compound	symmetry	system	functional	result	measured
SrSiF6	R-3	-	r2SCAN	main component V_zz of the EFG tensor at Si -0.121 ×10²¹ V/m²; Si-site field-gradient asymmetry parameter 0.00; main component V_zz of the EFG tensor at Sr 0.26 ×10²¹ V/m²; Sr-site field-gradient asymmetry parameter 0.00; modulus of the strontium nuclear quadrupole coupling e²Qq/h 1.89 MHz; position of the highest-frequency peak in the strontium NQR spectrum 0.315 MHz	-
Cs3Mo2O7Br	P63/mmc	-	r2SCAN	m_n* parallel to the (001) plane 21 m₀; electron effective mass along [001] 3.2 m₀	-
AlSrAs	Pnma	-	r2SCAN+rVV10	atomic volume 25.9 Å³/atom	-
ν-europium(III) borate	-	-	r2SCAN	opposite-spin valence band edge below the VBM 0.58 eV; opposite-spin conduction band edge above the CBM 4.00 eV	-
Sn4Zr6Y	R-3m	-	r2SCAN	L* 74; CIE 1976 a* coordinate 0.00; b* 3; CIELAB chroma C* 3	-
Na2RbH3	Immm	-	r2SCAN	modulus of the sodium nuclear quadrupole coupling e²Qq/h 0.830 MHz; position of the highest-frequency peak in the sodium NQR spectrum 0.415 MHz	-
SnPd7Si2	I4/mmm	-	r2SCAN	imaginary part of the interband dielectric function at 3 eV 10; imaginary part of the interband dielectric function at 5 eV 6.6	-
TaTiCa2O6	P2_1/m	-	r2SCAN+U	magnitude of the Ti spin magnetic moment with spin-orbit coupling 0.66 Bohr magnetons	-
In3Te	Imm2	-	r2SCAN+rVV10	occupied Te 5p band center relative to the Fermi level -3.01 eV	-
TaIn2Br8	P-1	-	r2SCAN+rVV10	calculated smallest direct gap 0.71 eV; calculated band gap including spin-orbit coupling 0.62 eV	-
PaCe2Ca3P6	C2/m	-	r2SCAN	distance between the nearest protactinium and phosphorus atoms 2.77 angstrom; distance between the nearest cerium and phosphorus atoms 2.88 angstrom; distance between the nearest calcium and phosphorus atoms 2.95 angstrom	-
SnRuMnNb	F-43m	-	r2SCAN	enthalpy of formation -0.18 eV per atom	-
Y2Mn2Co15	R-3m	-	r2SCAN	net magnetization 1.66 Bohr magnetons per atom	-
Ca4Cu3Ga	Pmm2	-	r2SCAN	second-order elastic constant C44 21.8 GPa; second-order elastic constant C55 24.8 GPa; second-order elastic constant C66 23.8 GPa	-
TiVSe2I2	Imm2	-	r2SCAN+rVV10	main component V_zz of the EFG tensor at Ti 2.91 ×10²¹ V/m²; Ti-site field-gradient asymmetry parameter 0.54; modulus of the titanium nuclear quadrupole coupling e²Qq/h 17.4 MHz; position of the highest-frequency peak in the titanium NQR spectrum 3.62 MHz; main component V_zz of the EFG tensor at V 3.00 ×10²¹ V/m²; V-site field-gradient asymmetry parameter 0.94	-
NiSrBaF6	P-31c	-	HSE06	calculated E_gap 6.50 eV	-
Ga2Se3	C2/m	-	r2SCAN+rVV10 shifted to the HSE06 gap	RI (long-wavelength limit) 2.66; high-frequency dielectric constant ε_∞ 7.10; 589 nm refractive index 2.94; long-wavelength Δn 0.298; Δn at 589 nm 0.440; direct absorption onset at α = 1 μm⁻¹ 2.30 eV	Ga2Se3 (F-43m): refractive index = 2.7 (Wemple-DiDomenico fit to the index from reflectance below the gap); Ga2Se3 (phase not stated): electronic permittivity = 8.9
GaZnNi2	Fm-3m	-	r2SCAN	reflectivity (450 nm) 31 %; reflectivity (550 nm) 49 %; reflectivity (633 nm) 54 %; reflectivity (650 nm) 56 %	-
Mn2Pd9Ga	P4/mmm	-	r2SCAN	orbital-resolved DOS at E_F for Mn 3d (eV⁻¹ per Mn atom) 0.19; orbital-resolved DOS at E_F for Pd 4d (eV⁻¹ per Pd atom) 0.83; orbital-resolved DOS at E_F for Ga 4s (eV⁻¹ per Ga atom) 0.086; orbital-resolved DOS at E_F for Ga 4p (eV⁻¹ per Ga atom) 0.20	-
C12H17MnN3	P-1	-	r2SCAN+rVV10 shifted to the HSE06 gap	RI (long-wavelength limit) 1.69; high-frequency dielectric constant ε_∞ 2.85; 589 nm refractive index 1.71; long-wavelength Δn 0.107; Δn at 589 nm 0.114; Abbe no. 37	-
BaSbBr	P2_1/m	-	r2SCAN+rVV10	imaginary part of the interband dielectric function at 3 eV 4.1; imaginary part of the interband dielectric function at 5 eV 4.8	-
Zn5RuZr6	Cmmm	99Ru Mössbauer spectrum	r2SCAN	Ru Mössbauer isomer shift with respect to ruthenium metal 0.13 mm/s; eQV_zz(Ru) 0.13 mm/s; main component V_zz of the EFG tensor at Ru 1.70 ×10²¹ V/m²; Ru-site field-gradient asymmetry parameter 0.42	-
C22H16N2O2	P-1	-	r2SCAN+rVV10	CBM effective mass 3.00 m₀	-
K2AgSnF8	P-1	-	HSE06	calculated E_gap 3.02 eV	-